Calculated properties

- Zn₅Te₄Se (space group Imm2): r²SCAN high-frequency dielectric constant ε∞ (r2SCAN) 7.61
- Magnéli phase V₇O₁₃: r²SCAN ρ_calc 4.72 g cm⁻³, formation energy ΔEcp relative to the most competing phases 1 meV/atom, cohesion energy 6.14 eV/atom, electronic density of states at the Fermi level N(EF) 0.26 per eV per atom
- CuCd2InSe4 (space group I-42m), neutral Cd vacancy, Cd-rich: r²SCAN E_form 2.18 eV
- CaRuO₃ (space group Pnma): r²SCAN average volume per atom 11.3 Å³/atom; vs expt.: volume = 11.29 Å³/atom (diffraction)
- Ga₈Sb₇As (space group F4̄3m), (331)-oriented surface: r²SCAN+rVV10 γ_surf 0.83 J m⁻²
- RbK₂TbV₂O₈ (space group P3̄m1): r²SCAN+rVV10 E_f -2.85 eV/atom
- BaCrN₂ (space group Cmce), (010)-oriented surface: r²SCAN γ_surf 0.50 J m⁻²
- Hf₂Se (space group P6₃/mmc): r²SCAN+rVV10 average volume per atom 20.6 Å³/atom
- Mg₂NiGe₂ (space group C2/m), (201̄)-oriented surface, NSP calculation: r²SCAN WF 3.59 eV
- β1-PdZn: r²SCAN+rVV10 ρ_calc 10.38 g cm⁻³, cohesion energy 3.66 eV/atom, electronic density of states at the Fermi level N(EF) 0.204 per eV per atom
- V₃B₄ (space group Immm), (112)-oriented surface: r²SCAN γ_surf 3.05 J m⁻²
- LiPdGa₂ (space group Fm3̄m): r²SCAN modulus of elasticity in shear 35 GPa, modulus of elasticity in tension 93 GPa